Calculated properties

CrVO3 (space group R3c) by AM05+U => maximum local spin moment 2.819 μ_B
CuCrO2 (space group C2/m) by PBEsol+U => maximum local spin moment 2.761 μ_B; vs observed: CuCrO2 (R-3m): ordered moment 2.8 μB (for Cr, give or take 0.2, the largest moment of an elliptical helix, at 5 K, by neutron diffraction, on a single crystal)
SrCa2Co2O6 (space group I4/mmm, No. 139) by PBE+U => maximum local spin moment 2.830 μ_B
Gd2FeB4 (space group Ibam, No. 72) by PBE+U => maximum local spin moment 6.920 μ_B
CrZn3Fe8O16 (space group C222, No. 21) by DFT-r2SCAN => maximum local spin moment 4.130 μ_B
K3CaNi2F9 (space group P4/mmm, No. 123) by DFT-r2SCAN => maximum local spin moment 1.780 μ_B
MgB2CrO6 (space group R-3, No. 148) by DFT-r2SCAN => maximum local spin moment 2.230 μ_B
YCr3ZnO8 (space group P3m1) by DFT-r2SCAN => maximum local spin moment 2.510 μ_B
Mn3Nb2O8 (space group C2/c, No. 15) by DFT-r2SCAN => maximum local spin moment 4.460 μ_B
Ca3MnPtO6 (space group R-3c) by PBE+U => maximum local spin moment 4.570 μ_B
W3VS5Se3 (space group P3m1, No. 156) by DFT-HSE06 => maximum local spin moment 1.183 μ_B
KMgNiO6I (space group P312, No. 149), +2.4% biaxial strain in the (0001) plane by DFT-r2SCAN => maximum local spin moment 1.658 μ_B, strain energy 13.06 meV/atom, average in-plane stress (tensile positive) 5.853 GPa
K2ReBr6 (space group Fm-3m, No. 225), on the lattice of K2ReCl6 by DFT-PBEsol => maximum local spin moment 1.835 μ_B
Cr3Ga9C5 (space group Amm2, No. 38) by DFT-PBE => maximum local spin moment 1.740 μ_B
Fe2Co4InSi (space group R-3m, No. 166) by DFT (LDA) => maximum local spin moment 2.948 μ_B
SbCoO3 (space group R3, No. 146) by PBE+U => maximum local spin moment 2.769 μ_B
NaCrTeS4 (space group P2/m, No. 10), -3% uniaxial strain along [010] by DFT-PBE => maximum local spin moment 2.837 μ_B, strain energy 6.351 meV/atom, longitudinal stress in uniaxial tension (+) or compression (−) -2.813 GPa
MoReSe4 (space group R3m, No. 160) by DFT (LDA) (remark: doubtful: the smearing may have much effect on the result) => maximum local spin moment 0.000 μ_B
V3Fe3C (space group Fd-3m, No. 227) by DFT-PBE => maximum local spin moment 1.420 μ_B
Li2MnV3O8 (space group R3m, No. 160) by DFT-HSE06 => maximum local spin moment 4.438 μ_B
NiAs-type MnSe, -0.5% uniaxial strain along [1-100] by DFT-PBE => maximum local spin moment 4.048 μ_B, strain energy 0.141 meV/atom, longitudinal stress in uniaxial tension (+) or compression (−) -0.371 GPa
Ni3TeO6 (space group R3), -3% biaxial strain in the (0001) plane, other dimensions held by SCAN => maximum local spin moment 1.660 μ_B; vs observed: unstrained Ni3TeO6 (R3): ordered moment 1.93 μB (for Ni, 1.5 K, neutron powder diffraction)
Co2Ga2SiO8 (space group C2/m) by DFT-r2SCAN => maximum local spin moment 0.000 μ_B
CrSBr (space group Pmmn, No. 59) by rev-vdW-DF2 => maximum local spin moment 2.885 μ_B; vs observed: ordered moment 3.09 μB (for Cr, at 1.8 K, by neutron diffraction, on a powder)